monoclinic Cu2SiS3 in Cc, B substituting for Si, 1 in 6
functional: r²SCAN
substitution energy: 0.86 eV

B1 neodymium mononitride
functional: GGA-PBEsol
mean density of states in a window of roughly ±0.2 eV centred on EF: 3.444 states/eV per atom
average band velocity magnitude at EF: 0.453 10⁵ m/s
spin polarisation in the vicinity of the Fermi level: 97.47 %
largest single-site spin moment (m_max): 2.831 μB
observed: ordered moment = 2.69 μB (for Nd, powder neutron diffraction)